Relaxed structures from a DFT study of K on Si's site in Si3N4 (P63/m)

They can include metastable forms and reference structures, such as a clean host or a free molecule. Learned potentials proposed many of the starting structures, and made any amorphous part.

A periodic cell (KN48Si35, charge -1, net moment 2 μB), relaxed in HSE06 with forces of up to 0.21 eV/Å left:
84
Lattice="3.8028 -6.5866 5.8122 -7.6055 0 5.8122 -3.8028 -6.5866 -5.8122" pbc="T T T"
K -3.82 -6.257 -5.179
N -2.808 -8.71 -2.195
N -6.231 -6.377 -2.184
N -2.37 -4.545 -2.189
N -1.173 -10.981 -0.824
Si -3.582 -9.261 -0.739
N -5.165 -8.52 -0.737
N -8.992 -6.734 -0.713
N -1.479 -6.748 -0.745
Si -6.175 -5.4 -0.74
Si -1.584 -5.03 -0.736
N -4.751 -4.432 -0.701
N -1.36 -1.914 -0.717
N -7.575 -8.763 0.719
N -2.813 -8.73 0.721
Si -5.994 -8.072 0.718
Si -8.917 -7.706 0.729
Si -1.433 -7.701 0.705
N -6.186 -6.35 0.724
N -2.391 -4.556 0.732
Si -3.992 -3.91 0.739
N -3.833 -2.193 0.73
Si -2.272 -1.513 0.716
N 0.021 -8.557 0.788
Si -9.121 -4.957 2.142
Si -2.569 -12.013 2.17
Si -5.46 -11.616 2.2
N -3.878 -10.929 2.158
Si -3.607 -9.227 2.173
N -5.183 -8.514 2.179
N -1.449 -6.759 2.17
N -9.009 -6.74 2.171
Si -6.188 -5.416 2.192
Si 1.41 -5.413 2.186
Si -1.58 -5.036 2.182
N -4.784 -4.408 2.186
N 0.013 -4.373 2.182
Si 0.227 -2.666 2.172
Si -7.358 -2.639 2.195
N -1.364 -1.926 2.152
N -7.508 -4.344 2.252
N -1.11 -11.164 2.388
Si -0.171 -10.49 3.639
N -0.005 -8.779 3.63
N -2.776 -8.726 3.608
Si -6.026 -8.094 3.641
Si 1.585 -8.09 3.617
Si -8.996 -7.702 3.622
Si -1.372 -7.719 3.613
N -6.181 -6.364 3.642
N 1.312 -6.393 3.608
N -2.434 -4.584 3.628
Si -4.011 -3.879 3.634
N -3.798 -2.164 3.623
Si -2.202 -1.507 3.626
N -6.235 -11.16 3.664
Si -7.865 -10.486 3.72
N -7.619 -8.747 3.66
N -6.565 -2.129 3.656
Si -5.169 -1.101 3.652
N -3.707 -10.931 5.014
Si 1.314 -5.372 5.039
Si -5.327 -11.532 5.126
Si -3.558 -9.226 5.069
N -5.137 -8.521 5.065
N -1.437 -6.777 5.075
Si -6.209 -5.419 5.094
Si -1.635 -5.053 5.09
N -7.59 -4.372 5.109
N -4.826 -4.368 5.078
N -0.079 -4.364 5.079
Si -7.377 -2.664 5.09
N -5.99 -11.013 6.546
N -2.777 -8.728 6.539
Si -5.959 -8.123 6.535
Si -1.385 -7.705 6.539
N -6.134 -6.361 6.542
N 1.249 -6.376 6.52
N -2.469 -4.62 6.538
Si -4.029 -3.89 6.55
N -6.55 -2.151 6.538
N -5.124 -8.504 8.011
N -1.42 -6.758 7.999
N -4.813 -4.376 7.99

A periodic cell (KN48Si35, net moment 3 μB), relaxed in HSE06:
84
Lattice="3.8028 -6.5866 5.8122 -7.6055 0 5.8122 -3.8028 -6.5866 -5.8122" pbc="T T T"
K -3.801 -6.239 -5.165
N -2.811 -8.72 -2.188
N -6.23 -6.367 -2.187
N -2.383 -4.572 -2.172
N -1.131 -11.019 -0.807
Si -3.593 -9.254 -0.73
N -5.175 -8.517 -0.738
N -9.003 -6.759 -0.725
N -1.447 -6.767 -0.727
Si -6.167 -5.402 -0.739
Si -1.581 -5.047 -0.71
N -4.756 -4.419 -0.708
N -1.367 -1.913 -0.72
N -7.575 -8.763 0.73
N -2.823 -8.722 0.725
Si -5.994 -8.071 0.72
Si -8.922 -7.728 0.728
Si -1.416 -7.722 0.725
N -6.191 -6.345 0.722
N -2.398 -4.567 0.737
Si -3.993 -3.909 0.739
N -3.837 -2.194 0.714
Si -2.276 -1.514 0.714
N 0.005 -8.682 0.827
N -1.364 -1.914 2.149
Si -2.559 -12.006 2.163
Si -5.454 -11.625 2.173
N -3.875 -10.929 2.166
Si -3.615 -9.221 2.174
N -5.195 -8.517 2.186
N -9.02 -6.767 2.185
N -1.433 -6.766 2.175
Si -6.178 -5.415 2.187
Si 1.409 -5.398 2.182
Si -9.096 -5.025 2.23
Si -1.577 -5.042 2.185
N -4.79 -4.399 2.184
N 0.009 -4.367 2.174
N -7.531 -4.348 2.224
Si 0.22 -2.664 2.174
Si -7.382 -2.627 2.187
N -1.083 -11.164 2.36
N -6.232 -11.172 3.643
Si -0.181 -10.487 3.632
N -0.007 -8.775 3.591
N -2.788 -8.73 3.617
Si -6.03 -8.085 3.645
Si 1.584 -8.075 3.617
Si -9.002 -7.728 3.647
Si -1.384 -7.718 3.617
N -6.189 -6.355 3.638
N 1.315 -6.383 3.602
N -2.432 -4.588 3.624
Si -4.005 -3.88 3.633
N -3.797 -2.165 3.614
N -6.581 -2.134 3.643
Si -2.204 -1.502 3.622
Si -5.176 -1.125 3.629
Si -7.865 -10.498 3.721
N -7.618 -8.754 3.705
Si -5.296 -11.6 5.029
N -3.725 -10.931 5.035
Si 1.324 -5.372 5.04
Si -3.581 -9.21 5.076
N -5.169 -8.523 5.082
N -1.434 -6.778 5.073
Si -6.203 -5.401 5.09
Si -1.627 -5.053 5.082
N -7.596 -4.371 5.093
N -4.826 -4.353 5.073
N -0.07 -4.36 5.081
Si -7.388 -2.664 5.084
N -5.874 -11.021 6.542
N -2.79 -8.729 6.539
Si -5.991 -8.069 6.541
Si -1.392 -7.71 6.529
N 1.268 -6.375 6.519
N -6.122 -6.33 6.534
N -2.467 -4.617 6.528
Si -4.028 -3.892 6.546
N -6.561 -2.144 6.533
N -5.152 -8.508 8.002
N -1.418 -6.765 7.99
N -4.813 -4.361 7.995

A periodic cell (KN48Si35, charge +1, net moment 4 μB), relaxed in HSE06 with forces of up to 0.13 eV/Å left:
84
Lattice="3.8028 -6.5866 5.8122 -7.6055 0 5.8122 -3.8028 -6.5866 -5.8122" pbc="T T T"
K -3.784 -6.271 -5.086
N -2.796 -8.737 -2.178
N -6.224 -6.366 -2.18
N -2.39 -4.579 -2.174
N -1.11 -11.133 -0.888
Si -3.611 -9.229 -0.727
N -5.176 -8.504 -0.733
N -9.006 -6.763 -0.721
N -1.444 -6.766 -0.72
Si -6.166 -5.4 -0.732
Si -1.584 -5.043 -0.709
N -4.76 -4.411 -0.708
N -1.365 -1.918 -0.716
N -7.569 -8.765 0.737
N -2.808 -8.743 0.725
Si -5.996 -8.063 0.726
Si -8.918 -7.735 0.73
Si -1.415 -7.714 0.732
N -6.193 -6.343 0.725
N -2.399 -4.566 0.738
Si -3.995 -3.91 0.738
N -3.831 -2.195 0.706
Si -2.269 -1.528 0.722
N 0 -8.708 0.754
Si -2.57 -12.005 2.186
Si -5.448 -11.638 2.165
N -3.879 -10.928 2.168
Si -3.618 -9.222 2.179
N -5.195 -8.512 2.19
N -9.013 -6.772 2.188
N -1.433 -6.761 2.179
Si -6.177 -5.413 2.187
Si 1.41 -5.393 2.175
Si -9.089 -5.027 2.233
Si -1.584 -5.04 2.185
N -4.791 -4.398 2.183
N 0.01 -4.377 2.186
N -7.529 -4.345 2.223
Si 0.224 -2.675 2.179
Si -7.373 -2.625 2.186
N -1.355 -1.915 2.158
N -1.1 -11.14 2.358
N -0.003 -8.765 3.549
N -6.237 -11.19 3.637
Si -7.817 -10.471 3.634
Si -0.184 -10.484 3.634
N -2.788 -8.731 3.619
Si 1.601 -8.09 3.619
Si -1.392 -7.716 3.615
N -6.196 -6.355 3.638
N 1.374 -6.37 3.623
N -2.432 -4.583 3.625
Si -4.009 -3.878 3.629
N -3.796 -2.164 3.615
N -6.582 -2.136 3.648
Si -2.207 -1.501 3.625
Si -5.178 -1.129 3.631
N -7.619 -8.757 3.732
Si -6.016 -8.074 3.653
Si -9.006 -7.718 3.653
Si -5.293 -11.608 5.033
N -3.726 -10.931 5.035
Si -3.579 -9.211 5.079
N -5.166 -8.524 5.085
N -1.408 -6.773 5.071
Si -6.21 -5.406 5.09
Si 1.228 -5.425 5.069
Si -1.641 -5.051 5.081
N -7.599 -4.374 5.097
N -4.834 -4.357 5.065
N -0.075 -4.344 5.092
Si -7.382 -2.669 5.09
N -5.872 -11.031 6.542
N -2.784 -8.727 6.537
Si -5.991 -8.075 6.543
Si -1.386 -7.713 6.53
N 1.263 -6.378 6.536
N -6.133 -6.335 6.541
N -2.47 -4.624 6.528
Si -4.026 -3.889 6.521
N -6.555 -2.157 6.542
N -5.151 -8.515 7.999
N -1.411 -6.769 7.989
N -4.813 -4.354 7.974

A periodic cell (KN48Si35, net moment 3 μB), relaxed in DD-RSH-CAM with forces of up to 0.11 eV/Å left:
84
Lattice="3.8028 -6.5866 5.8122 -7.6055 0 5.8122 -3.8028 -6.5866 -5.8122" pbc="T T T"
K -3.809 -6.224 -5.174
N -2.817 -8.725 -2.193
N -6.237 -6.371 -2.184
N -2.38 -4.586 -2.18
N -1.138 -11.029 -0.832
Si -3.6 -9.259 -0.734
N -5.18 -8.52 -0.74
N -9.007 -6.775 -0.734
N -1.454 -6.77 -0.732
Si -6.17 -5.405 -0.739
Si -1.58 -5.052 -0.714
N -4.755 -4.428 -0.707
N -1.376 -1.916 -0.73
N -7.581 -8.766 0.723
N -2.827 -8.731 0.724
Si -6 -8.075 0.717
Si -8.93 -7.739 0.724
Si -1.427 -7.721 0.719
N -6.191 -6.351 0.719
N -2.396 -4.578 0.735
Si -3.989 -3.914 0.735
N -3.834 -2.199 0.708
Si -2.277 -1.511 0.709
N 0.008 -8.654 0.811
N -1.373 -1.918 2.147
Si -2.565 -12.016 2.165
Si -5.452 -11.636 2.167
N -3.875 -10.937 2.161
Si -3.626 -9.228 2.171
N -5.202 -8.519 2.183
N -9.022 -6.781 2.183
N -1.443 -6.774 2.172
Si -6.175 -5.416 2.18
Si 1.41 -5.394 2.18
Si -1.577 -5.051 2.184
Si -9.082 -5.041 2.228
N -4.786 -4.404 2.179
N 0.006 -4.369 2.172
N -7.527 -4.348 2.213
Si 0.209 -2.665 2.172
Si -7.386 -2.627 2.177
N -1.088 -11.178 2.381
N -6.23 -11.186 3.639
Si -0.175 -10.493 3.641
N -0.013 -8.785 3.583
N -2.795 -8.737 3.612
Si -6.036 -8.083 3.641
Si 1.575 -8.077 3.608
Si -9.006 -7.74 3.648
Si -1.39 -7.727 3.612
N -6.188 -6.353 3.633
N 1.307 -6.389 3.591
N -2.432 -4.597 3.623
Si -4.002 -3.885 3.627
N -3.798 -2.172 3.61
N -6.591 -2.142 3.638
Si -2.209 -1.502 3.621
Si -5.182 -1.14 3.618
Si -7.865 -10.505 3.709
N -7.619 -8.761 3.698
Si -5.286 -11.616 5.019
N -3.724 -10.932 5.037
Si 1.321 -5.376 5.029
Si -3.588 -9.213 5.071
N -5.175 -8.524 5.079
N -1.435 -6.789 5.068
Si -6.199 -5.397 5.083
Si -1.624 -5.064 5.079
N -7.597 -4.374 5.089
N -4.82 -4.354 5.068
N -0.071 -4.365 5.077
Si -7.398 -2.666 5.081
N -5.859 -11.053 6.535
N -2.792 -8.731 6.53
Si -5.988 -8.052 6.535
Si -1.392 -7.719 6.525
N 1.267 -6.374 6.516
N -6.117 -6.318 6.53
N -2.463 -4.626 6.522
Si -4.02 -3.897 6.54
N -6.573 -2.147 6.53
N -5.157 -8.51 7.992
N -1.417 -6.774 7.984
N -4.81 -4.363 7.983

A periodic cell (KN48Si35, charge +1, net moment 4 μB), relaxed in DD-RSH-CAM:
84
Lattice="3.8028 -6.5866 5.8122 -7.6055 0 5.8122 -3.8028 -6.5866 -5.8122" pbc="T T T"
K -3.799 -6.263 -5.093
N -2.805 -8.746 -2.18
N -6.232 -6.371 -2.179
N -2.387 -4.588 -2.179
N -1.111 -11.142 -0.916
Si -3.62 -9.233 -0.727
N -5.186 -8.511 -0.735
N -9.014 -6.778 -0.731
N -1.448 -6.772 -0.726
Si -6.167 -5.401 -0.734
Si -1.582 -5.049 -0.713
N -4.757 -4.418 -0.707
N -1.372 -1.917 -0.722
N -7.575 -8.769 0.73
N -2.81 -8.753 0.725
N 0.005 -8.682 0.736
Si -6.002 -8.064 0.724
Si -8.925 -7.743 0.725
Si -1.422 -7.714 0.727
N -6.193 -6.345 0.722
N -2.394 -4.574 0.737
Si -3.989 -3.917 0.735
N -3.833 -2.201 0.703
Si -2.275 -1.529 0.717
Si -2.574 -12.012 2.189
Si -5.448 -11.648 2.158
N -3.881 -10.937 2.161
Si -3.625 -9.229 2.176
N -5.201 -8.519 2.185
N -9.019 -6.785 2.187
N -1.438 -6.769 2.177
Si -6.176 -5.413 2.183
Si 1.411 -5.391 2.17
Si -9.083 -5.042 2.232
Si -1.579 -5.048 2.184
N -7.531 -4.351 2.217
N -4.787 -4.403 2.177
N 0.011 -4.375 2.184
Si 0.214 -2.672 2.175
Si -7.383 -2.632 2.178
N -1.365 -1.915 2.153
N -1.103 -11.153 2.374
N -0.007 -8.774 3.549
N -6.231 -11.2 3.633
Si -7.807 -10.473 3.621
Si -0.179 -10.488 3.641
N -2.794 -8.737 3.615
Si -6.018 -8.073 3.648
Si 1.592 -8.09 3.611
Si -1.396 -7.726 3.611
N -6.196 -6.354 3.635
N 1.37 -6.372 3.614
N -2.429 -4.59 3.622
Si -4.005 -3.885 3.621
N -3.799 -2.173 3.61
N -6.593 -2.14 3.639
Si -2.215 -1.502 3.623
Si -5.183 -1.143 3.622
N -7.619 -8.761 3.724
Si -9.012 -7.731 3.652
Si -5.287 -11.626 5.027
N -3.73 -10.937 5.032
Si -3.586 -9.218 5.073
N -5.17 -8.524 5.081
N -1.406 -6.783 5.068
Si -6.205 -5.398 5.083
Si 1.227 -5.431 5.06
Si -1.637 -5.061 5.075
N -7.6 -4.375 5.093
N -4.825 -4.355 5.061
N -0.073 -4.352 5.089
Si -7.392 -2.67 5.082
N -5.876 -11.064 6.538
N -2.791 -8.734 6.531
Si -5.988 -8.059 6.537
Si -1.391 -7.726 6.526
N 1.268 -6.378 6.532
N -6.122 -6.323 6.533
N -2.467 -4.633 6.521
Si -4.018 -3.894 6.516
N -6.568 -2.152 6.535
N -5.16 -8.517 7.992
N -1.412 -6.779 7.983
N -4.807 -4.357 7.969
